B3 BeSe
functional: HSE06
calculated smallest direct band-gap energy E_g,dir: 5.34 eV
calculated E_gap with SO coupling: 3.35 eV
experiment: smallest direct gap 5.5 eV (zincblende, direct gap at zone centre), band gap 4.2 eV

Ho2Se3 (holmium selenide) (space group Fddd)
functional: HSE06
remark: 4f levels left out
calculated smallest direct band-gap energy E_g,dir: 2.00 eV

Pd3P2S8 (space group P-3m1)
functional: HSE06+D3
calculated smallest direct band-gap energy E_g,dir: 2.83 eV
calculated E_gap with SO coupling: 2.53 eV
volumetric mass density: 3.74 g cm⁻³
E_compound − E_competing phases: -15 meV/atom
experiment: band gap 2.0 eV (trigonal layered kagome, single crystal, optical transmittance)

bastnäsite-(Y) (YCO3F)
functional: HSE06
calculated smallest direct band-gap energy E_g,dir: 6.70 eV
calculated E_gap with SO coupling: 6.68 eV
volumetric mass density: 4.43 g cm⁻³
E_compound − E_competing phases: 3 meV/atom

Bi16GeO40S7 (space group P1)
functional: HSE06
calculated smallest direct band-gap energy E_g,dir: 3.80 eV
calculated E_gap with SO coupling: 3.04 eV
volumetric mass density: 7.55 g cm⁻³
E_compound − E_competing phases: 77 meV/atom

LiScB2O5 (space group P-1)
functional: HSE06
calculated smallest direct band-gap energy E_g,dir: 5.91 eV
volumetric mass density: 2.70 g cm⁻³
E_compound − E_competing phases: 80 meV/atom

Ga2MgSiN4 (space group I-42m)
functional: HSE06+D3
calculated smallest direct band-gap energy E_g,dir: 4.60 eV
calculated E_gap with SO coupling: 4.41 eV
volumetric mass density: 4.82 g cm⁻³
E_compound − E_competing phases: 30 meV/atom

Ca2BeN2 (calcium beryllium nitride) (space group I4/mmm)
functional: HSE06
calculated smallest direct band-gap energy E_g,dir: 2.09 eV

AsSeS (space group C2/m)
functional: HSE06
calculated smallest direct band-gap energy E_g,dir: 1.13 eV
calculated E_gap with SO coupling: 0.86 eV

Cu2MgO3 (space group Pmmn)
functional: r²SCAN+rVV10
calculated smallest direct band-gap energy E_g,dir: 1.37 eV
experiment: band gap 1.0 eV

ZrS2 (zirconium sulfide) (space group P-3m1)
functional: HSE06+D3
calculated smallest direct band-gap energy E_g,dir: 2.21 eV
calculated E_gap with SO coupling: 1.37 eV
volumetric mass density: 4.02 g cm⁻³
E_compound − E_competing phases: -48 meV/atom
experiment: band gap 1.68 eV (n-type), density 3.82 g/cm³ (pycnometry)

ZnSnF6 (zinc tin fluoride) (space group R-3)
functional: HSE06
calculated smallest direct band-gap energy E_g,dir: 6.36 eV

Zr4O5N2 (space group I4cm)
functional: HSE06
calculated smallest direct band-gap energy E_g,dir: 3.78 eV
calculated E_gap with SO coupling: 3.62 eV
volumetric mass density: 6.04 g cm⁻³
E_compound − E_competing phases: 15 meV/atom

HgZn4Se5 (mercury zinc selenide) (space group I-4)
functional: HSE06
calculated smallest direct band-gap energy E_g,dir: 1.84 eV

BaSiN2 (space group Cmce)
functional: HSE06
calculated smallest direct band-gap energy E_g,dir: 4.30 eV
calculated E_gap with SO coupling: 4.15 eV
volumetric mass density: 5.30 g cm⁻³
E_compound − E_competing phases: -130 meV/atom
experiment: band gap 4.1 eV (powder, diffuse reflectance), optical gap 4.1 eV (roughly, at an unstated temperature)

SrZnO2 (space group Pnma)
functional: r²SCAN
calculated smallest direct band-gap energy E_g,dir: 2.77 eV
experiment: SrZnO2 (Pnma): band gap 3.95 eV (nanostructure, optical absorption edge)

In4HgAs4Se (space group R3m)
functional: HSE06
calculated smallest direct band-gap energy E_g,dir: 0.24 eV
calculated E_gap with SO coupling: 0.11 eV

LiMg2AlSe4 (lithium magnesium aluminum selenide) (space group I-42m)
functional: HSE06
calculated smallest direct band-gap energy E_g,dir: 3.83 eV
volumetric mass density: 3.32 g cm⁻³
E_compound − E_competing phases: 5 meV/atom

Rb6HgSe4 (rubidium mercury selenide) (space group P63mc)
functional: r²SCAN+rVV10
calculated smallest direct band-gap energy E_g,dir: 1.63 eV

RbLaW2O8 (rubidium lanthanum tungsten oxide) (space group C2/m)
functional: r²SCAN
calculated smallest direct band-gap energy E_g,dir: 4.17 eV

Cd3In2Se6 (cadmium indium selenide) (space group R3)
functional: HSE06
calculated smallest direct band-gap energy E_g,dir: 1.68 eV
calculated E_gap with SO coupling: 1.55 eV

MnSn(PO4)2 (space group P21/m)
functional: HSE06
calculated smallest direct band-gap energy E_g,dir: 3.12 eV
volumetric mass density: 3.99 g cm⁻³
E_compound − E_competing phases: 32 meV/atom

Sr9Sn3O2 (strontium tin oxide) (space group P-3m1)
functional: HSE06
calculated smallest direct band-gap energy E_g,dir: 0.34 eV
calculated E_gap with SO coupling: 0.22 eV

Tl2Ba3O6 (space group I4/mmm)
functional: HSE06
calculated smallest direct band-gap energy E_g,dir: 1.41 eV

BiMoO4 (bismuth molybdenum oxide) (space group P-1)
functional: HSE06
calculated smallest direct band-gap energy E_g,dir: 2.35 eV

Mg2CdZn2S5 (space group I-4m2)
functional: HSE06
calculated smallest direct band-gap energy E_g,dir: 3.43 eV
calculated E_gap with SO coupling: 3.41 eV

Ca2MgGe2O7 (space group P-421m)
functional: r²SCAN
calculated smallest direct band-gap energy E_g,dir: 4.44 eV

TaLaON2 (space group Fmmm)
functional: HSE06
calculated smallest direct band-gap energy E_g,dir: 1.69 eV
calculated E_gap with SO coupling: 1.62 eV
experiment: TaLaON2 (alloy, Imma): band gap 2.0 eV (optical measurement); TaLaON2 (monoclinic perovskite, C2/m): band gap 1.95 eV (powder, UV-vis diffuse reflectance)

Ge2SeS (space group Pmc21)
functional: HSE06
calculated smallest direct band-gap energy E_g,dir: 1.62 eV
experiment: Ge2SeS (alloy, Pnma): smallest direct gap 1.38 eV (polarised absorption and photoreflectance)

BeGeAsP (space group Cc)
functional: HSE06
calculated smallest direct band-gap energy E_g,dir: 1.71 eV
calculated E_gap with SO coupling: 1.31 eV

Ba2TaN3 (barium tantalum nitride) (space group C2/c)
functional: r²SCAN
calculated smallest direct band-gap energy E_g,dir: 2.40 eV

Sr3SeO6 (space group R-3)
functional: HSE06
calculated smallest direct band-gap energy E_g,dir: 4.95 eV